Task: estimate the MACE-MPA-0 (machine-learned potential) result for TiWCo$_4$ (space group F$\bar{4}$3m, no. 216) (remark: without LO-TO splitting).
Answer: highest Γ-point phonon frequency 356 1/cm

Q: What does rSCAN give for 2H-SiC (under biaxial strain of +1.5% in the (0001) plane, other dimensions fixed) (remark: without LO-TO splitting)?
A: The highest Γ-point phonon frequency is 831 1/cm.
When unstrained SiC (3-layer polytype, F-43m) is measured, the highest zone-centre phonon is 795 cm⁻¹ (Raman).

Task: estimate the DFT (r2SCAN) result for ZrTaNb$_2$N$_4$ (space group P3m1, no. 156) ((0001) biaxial strain, ε = +2.4%).
Answer: unit-cell parameter a 3.081 Å, c lattice constant 11.05 Å, density 9.399 g/cm3, mean nearest-neighbour (NN) spacing 2.233 Å, minimum first-shell distance around N 2.206 Å and maximum first-shell bond length around nitrogen 2.303 Å

Q: What does PET-MAD-S 1.6 (machine-learned potential) give for Zn$_2$SnSiO$_6$ (space group R3, no. 146)?
A: The volume is 10 Å^3/atom.

Task: estimate the GFN1-xTB (tight binding) result for ZrMoS$_4$ (space group P$\bar{6}$m2, no. 187) ((0001) biaxial strain, ε = -2.4%) (remark: doubtful: it relaxed to a cell whose proportions differ from the given one's by over 8%; without LO-TO splitting).
Answer: highest Γ-point phonon frequency 383 1/cm

Q: What does GFN1-xTB (tight binding) give for InGa$_4$AlP$_6$ (space group Cm, no. 8)?
A: The lowest optical phonon frequency at Γ (imaginary shown as negative) is 53.40 1/cm.

Task: estimate the GFN1-xTB (tight binding) result for Pb$_7$Bi$_4$Se$_{13}$ (space group C2/m, no. 12) (ε_[100] = +1%, uniaxial).
Answer: volume 26 Å^3/atom
Experimentally, unstrained Pb7Bi4Se13 (C2/m) has a volume of 28.43 Å³/atom (100 K, diffraction).

Q: What does DFT-PBE give for an atomically thin sheet of Sn$_2$GeSe$_6$ (+1.5% in-plane biaxial strain)?
A: The conduction band minimum below the vacuum level is 5.7 eV.

Q: What does rev-vdW-DF2 give for orthorhombic PdS$_2$ (space group Pbca, no. 61)?
A: The volume is 19 Å^3/atom.
Experiment gives it a volume of 18.99 Å³/atom (diffraction).

Task: estimate the DFT-PBEsol result for CaMgBiF (space group P4/nmm, no. 129).
Answer: bulk modulus 46 GPa

Task: estimate the DFT-PBE result for Pd$_3$Fe (space group I4/mmm, no. 139).
Answer: net magnetization 1.0 μB per atom
Measurements on Pd3Fe (Cu3Au type, Pm-3m) find a saturation moment per atom of 1.09 μB (0 K, ordered state).

Task: estimate the DFT-PBEsol result for PtNiSi (space group F$\bar{4}$3m, no. 216) ((110) biaxial strain, ε = -1.5%) (remark: doubtful).
Answer: energy difference ΔE with respect to the unstrained lattice 5.148 meV atom⁻¹

Task: estimate the PET-MAD-S 1.6 (machine-learned potential) result for ZrNbN$_2$ (space group P3m1, no. 156) (remark: without LO-TO splitting).
Answer: highest Γ-point phonon frequency 527 1/cm

Task: estimate the DFT (LDA) result for YScN$_2$ (space group P4/mmm, no. 123).
Answer: density 5.395 g/cm3, mean nearest-neighbour (NN) spacing 2.314 Å, unit-cell parameter a 3.281 Å, c lattice constant 4.627 Å and mean distance between the scandium site and the 6 closest atoms 2.318 Å

Q: What does DFT-PBEsol give for defect chalcopyrite MnGa$_2$S$_4$?
A: The volume is 21 Å^3/atom.
Measurements on MnGa2S4 (C2/c) find a volume of 20.77 Å³/atom (diffraction).

Q: What does SevenNet-0 (machine-learned potential) give for La$_2$TiBiO$_6$ (space group P4/mmm, no. 123) (at a pressure of 5 GPa)?
A: The volume is 15 Å^3/atom.

Q: What does CHGNet 0.3.0 (machine-learned potential) give for Na$_2$TaNbO$_6$ (space group R3, no. 146) ((0001) biaxial strain, ε = -1%)?
A: The energy difference ΔE with respect to the unstrained lattice is 1.418 meV atom⁻¹ and the direction-averaged in-plane stress σ$_{ip}$ (positive for tension) is -1.867 GPa.

Task: estimate the PBE0@PBE result for LiAsO$_2$ (space group R$\bar{3}$m, no. 166) (lattice parameters set to LiSbO$_2$ values).
Answer: theoretical band gap 2.2 eV

Q: What does DFT-PBEsol give for La$_2$PdCuSb$_4$ (space group P$\bar{4}$m2, no. 115) ((001) biaxial strain, ε = -3%)?
A: The volume is 24 Å^3/atom.

Q: What does r2SCAN+rVV10 give for Cu$_3$Ag$_3$Sn$_2$ (space group Pmm2, no. 25) ((001) biaxial strain, ε = +2%)?
A: The density of states within about 0.2 eV of the Fermi energy is 0.248 states/eV per atom.

Q: What does DFT (r2SCAN) give for PbSnTe$_2$ (space group Pmma, no. 51) ((001) biaxial strain, ε = -0.5%)?
A: The maximum first-shell bond length around tin is 3.221 Å and the lattice strain perpendicular to the (001) planes is 0.600 %.

Q: What does SevenNet-l3i5 (machine-learned potential) give for InAl$_5$N$_2$As$_4$ (space group Pmm2, no. 25) (remark: doubtful: it relaxed to a cell whose proportions differ from the given one's by over 8%)?
A: The heat of formation is -0.4 eV/atom.

Task: estimate the DFT-PBE result for PbZnSSe (space group P3m1, no. 156) (at a pressure of 2 GPa).
Answer: theoretical minimum direct energy gap 0.991 eV

Q: What does hybrid DFT (HSE06) give for an atomically thin sheet of Sb$_2$O$_3$?
A: The theoretical band gap is 4.7 eV.

Q: What does DFT-PBEsol give for CdZnSn$_2$O$_6$ (space group R3, no. 146) (+3.38% [1$\bar{1}$00]/[0001] shear strain)?
A: The theoretical minimum direct energy gap is 1.347 eV.

Task: estimate the PET-OMat-S (machine-learned potential) result for HfTi$_2$VO$_8$ (space group Cmmm, no. 65) ((010) biaxial strain, ε = +0.8%).
Answer: volume 11 Å^3/atom

Q: What does LAK give for an atomically thin sheet of ordered SnS$_{0.5}$Te$_{0.5}$ (+1% in-plane biaxial strain)?
A: The theoretical minimum direct energy gap is 1.009 eV.

Task: estimate the DFT (r2SCAN) result for zinc blende BeO.
Answer: volume 7 Å^3/atom
When BeO (P63mc) is measured, the volume is 6.90 Å³/atom (diffraction).

Task: estimate the DFT (LDA) result for Ta$_2$O$_5$ (space group Pmm2, no. 25).
Answer: volume 12 Å^3/atom
In the lab, Ta2O5 (Pmmm) shows a volume of 12.73 Å³/atom (diffraction).

Task: estimate the DFT (r2SCAN) result for Ge$_2$Sn$_5$C$_5$ (space group P3m1, no. 156) (at a pressure of 1 GPa).
Answer: density of states within about 0.4 eV of the Fermi energy 0.259 states/eV per atom

Q: What does DFT (r2SCAN) give for Te$_2$Nb$_2$O$_9$ (space group Fdd2, no. 43)?
A: The m$_e$* is 1.15 m0.

Task: estimate the PET-OMat-S (machine-learned potential) result for VNiSi (space group F$\bar{4}$3m, no. 216).
Answer: lowest optical phonon frequency at Γ (imaginary shown as negative) 280.9 1/cm